Simulation summary

PET-MAD-S 1.6 (machine-learned potential) predicts that CdHg3Zn2Se6 (P3m1) (remark: without LO-TO splitting) has an ω_max(Γ) of 223 cm⁻¹.
DFT (PBEsol) predicts that ZrV2C2 (R-3m) (remark: without LO-TO splitting) has an ω_max(Γ) of 613 cm⁻¹.
PET-OMat-S (machine-learned potential) predicts that CdPb2S3 (Immm) (remark: without LO-TO splitting) has an ω_max(Γ) of 219 cm⁻¹.
DFT (PBEsol) predicts that TiRhPdCu (Pmmm) (remark: without LO-TO splitting) has an ω_max(Γ) of 243 cm⁻¹.
PET-OMat-S (machine-learned potential) predicts that BiGaSeO6 (P312) (remark: without LO-TO splitting) has an ω_max(Γ) of 647 cm⁻¹.
DFT (r2SCAN) predicts that In4SbPBi2 (I-4) ((001) plane strained biaxially by +3%, remaining dimensions unchanged) (remark: without LO-TO splitting) has an ω_max(Γ) of 263 cm⁻¹.
DFT (PBEsol) gives AlBP2 (R3m) (+1.2% shear strain between [1-100] and [0001]) (remark: without LO-TO splitting) an ω_max(Γ) of 707 cm⁻¹.
DFT (PBEsol) gives Al4Se3S2 (C2/m) (using the In4Se3S2 cell parameters) (remark: without LO-TO splitting) an ω_max(Γ) of 313 cm⁻¹.
DFT (PBEsol) gives ScZrRuFe (F-43m) (-1.5% biaxial strain parallel to (001)) (remark: without LO-TO splitting) an ω_max(Γ) of 276 cm⁻¹.
hybrid DFT (HSE06) gives L12 Pt3Ag (Pm-3m) (+1.6% [001] uniaxial strain) (remark: without LO-TO splitting) an ω_max(Γ) of 202 cm⁻¹.
DFT (PBEsol) gives zircon-type ScVO4 (I41/amd) (at 6 GPa) (remark: without LO-TO splitting) an ω_max(Γ) of 953 cm⁻¹. In experiments on ScVO4 (I41/amd) at ambient pressure, the highest zone-centre phonon is 914.2 cm⁻¹ (powder, Raman).
DFT (PBEsol) gives LuCr2Si2 (I4/mmm) (remark: without LO-TO splitting) an ω_max(Γ) of 450 cm⁻¹.
SevenNet-l3i5 (machine-learned potential) predicts that ordered RuAl0.75In2.25 (P1) (-1.2% biaxial strain parallel to (001)) (remark: without LO-TO splitting) has an ω_max(Γ) of 352 cm⁻¹.
PET-OMAD-S (machine-learned potential) gives ordered PbS0.4Se0.6 (R3m) (remark: without LO-TO splitting) an ω_max(Γ) of 238 cm⁻¹.
DFT (PBEsol) predicts that InAl2Sb3 (Pmn21) (remark: without LO-TO splitting) has an ω_max(Γ) of 322 cm⁻¹.
PET-OMat-S (machine-learned potential) gives Y3As2Bi (P-3m1) (+1.6% biaxial strain in the (0001) plane, other dimensions held) (remark: without LO-TO splitting) an ω_max(Γ) of 178 cm⁻¹.